First-principles data

hexagonal LiPd (space group P-6m2) was studied in r2SCAN, where its lowest zone-center optical phonon frequency (negative if imaginary) equals 198.0 cm⁻¹.
orthorhombic HgZn₄Se₄Te (space group Imm2) was studied in PBE, where its cell volume per atom equals 26.1 Å³ per atom.
Within r2SCAN, purple plague (AuAl2) (space group Fm-3m) is found to have a lowest zone-center optical phonon frequency (negative if imaginary) of 231.2 cm⁻¹.
Within PBEsol, orthorhombic Sn₆S₅Se (space group Amm2) (remark: doubtful: it includes the strain energy of another functional's geometry) is found to have an E_f of -0.48 eV atom⁻¹.
orthorhombic Hf₄CN₃ (space group Cmmm) (biaxially strained by +2% in the (100) plane) was studied in PET-OMAD-S (machine-learned potential), where its strain energy equals 14.04 meV atom⁻¹ and its average of the two in-plane principal stresses (tension taken as positive) equals 9.383 GPa.
orthorhombic SiSn (space group Imm2) (uniaxially strained by +2% along [100], zero transverse strain) was studied in PBEsol, where its average distance from each atom to its closest neighbor equals 2.578 Å, its shortest Si nearest-neighbour distance equals 2.475 Å and its first-shell Si bond distance (max.) equals 2.618 Å.
NbAg (space group Pmma) was studied in PBEsol, where its DOS near EF (about ±0.2 eV) equals 0.595 states/eV per atom and its ⟨vF⟩ equals 4.760 10⁵ m/s.
Within PBEsol, orthorhombic Ga₃AlN₄ (space group Amm2) (+1% [010] uniaxial strain) is found to have a static dielectric constant κ of 10.0.
TiTa2Nb3N6 (space group P3m1) was studied in PBEsol, where its E_f equals -1.42 eV atom⁻¹.
Within MACE-MPA-0 (machine-learned potential), Heusler Co2MnSb (space group Fm-3m) is found to have a B0 of 165 GPa.
Within PET-MAD-S 1.6 (machine-learned potential), NaCl-type lanthanum monosulfide is found to have a cell volume per atom of 25.6 Å³ per atom. Experimentally, LaS (Fm-3m) has a volume of 24.24 Å³/atom (diffraction).
Cd2SeTe (space group P-4m2) was studied in PBEsol, where its B0 equals 46 GPa.